Computed values

zinc-blende ZnSe (F-43m) by r2SCAN meta-GGA => volume 22.8 Å³ per atom; vs observed: volume = 22.76 Å³/atom (diffraction)
CuP2 (P21/c) by HSE06+D3 => volume 15.4 Å³ per atom; vs observed: volume = 16.14 Å³/atom (diffraction)
BiTeCl (P63mc) by vdW-DF3-opt2 => volume 32.7 Å³ per atom
CsSbSe2 (P21/c) by optB88-vdW => volume 35.9 Å³ per atom; vs observed: volume = 35.65 Å³/atom (diffraction)
FeB-type LaSi by DFT (PBE) => volume 25.7 Å³ per atom; vs observed: volume = 25.16 Å³/atom (diffraction)
Cs2In2(Te4O10)(TeO3)2 (P-1) by revPBE+D3 => volume 18.3 Å³ per atom; vs observed: volume = 17.95 Å³/atom (298 K, diffraction)
Mg7Si4O14(OH)2 (C2) by r²SCAN+rVV10 => volume 9.2 Å³ per atom; vs observed: Mg7Si4O14(OH)2 (Pmma): volume = 9.28 Å³/atom (diffraction)
CoP2 (P21/c) by BEEF-vdW => volume 13.2 Å³ per atom
LaCoGe3 (I4mm) by vdW-DF-cx => volume 18.2 Å³ per atom; vs observed: volume = 18.67 Å³/atom (diffraction)
CaC2-type LuC2 (I4/mmm) by r2SCAN meta-GGA => volume 12.9 Å³ per atom
D023 HfAl3 by r²SCAN+D3 => volume 16.6 Å³ per atom
gamma-TiAl (P4/mmm) by PBE+D3 => volume 15.5 Å³ per atom
SrB4O7 (Pmn21) by DFT (PBEsol) => volume 8.4 Å³ per atom; vs observed: volume = 8.37 Å³/atom (diffraction)
karrooite (MgTi2O5) (Cmcm) by HSE06 hybrid DFT => volume 11.3 Å³ per atom; vs observed: volume = 11.37 Å³/atom (diffraction)
scheelite-type SrMoO4 (I41/a) by revPBE+D3 => volume 14.9 Å³ per atom; vs observed: volume = 14.64 Å³/atom (298 K, diffraction)
rock-salt SnTe (Fm-3m) by LAK => volume 34.9 Å³ per atom; vs observed: volume = 31.11 Å³/atom (diffraction)
LaRhO3 (Pnma) by optB88-vdW => volume 12.7 Å³ per atom; vs observed: volume = 12.43 Å³/atom (294 K, diffraction)
Mo5Ge3 (P63/mcm) by r2SCAN meta-GGA => volume 15.2 Å³ per atom
Mo2BC (Cmcm) by revPBE => volume 10.5 Å³ per atom
Ca5(PO4)3F (P63/m) by DFT (PBE) => volume 12.9 Å³ per atom; vs observed: volume = 12.55 Å³/atom (diffraction)
C15 Laves phase CeIr2 by HSE06+D3 => volume 17.1 Å³ per atom
BaSm2CuO5 (Pnma) by DFT (PBEsol) => volume 14.1 Å³ per atom; vs observed: volume = 14.42 Å³/atom (diffraction)
RbPb2Cl5 (P21/c) by DFT (PBEsol) => volume 27.6 Å³ per atom
rock-salt HoN by DFT (PBEsol) => volume 14.0 Å³ per atom; vs observed: volume = 14.44 Å³/atom (diffraction)
tetragonal CsAuBr3 perovskite (I4/mmm) by BLYP => volume 41.9 Å³ per atom
KCu4AsS4 (P21) by MS2 => volume 19.1 Å³ per atom; vs observed: volume = 19.65 Å³/atom (293 K, diffraction)
wurtz-kesterite Li2ZnSnSe4 by r2SCAN meta-GGA => volume 24.9 Å³ per atom; vs observed: volume = 24.45 Å³/atom (296 K, diffraction)
B2 HoRh by r²SCAN+D3 => volume 19.0 Å³ per atom; vs observed: volume = 19.26 Å³/atom (diffraction)
θ-Fe4Al13 (C2/m) by AM05 => volume 14.0 Å³ per atom
CsDyZnTe3 (Cmcm) by r²SCAN+D4 => volume 36.0 Å³ per atom; vs observed: volume = 35.46 Å³/atom (153 K, diffraction)
GdScO3 (Pnma) by optB86b-vdW => volume 12.5 Å³ per atom; vs observed: volume = 12.47 Å³/atom (diffraction)
reedmergnerite (NaSi3BO8) by PBE0 => volume 11.5 Å³ per atom; vs observed: volume = 11.30 Å³/atom (diffraction)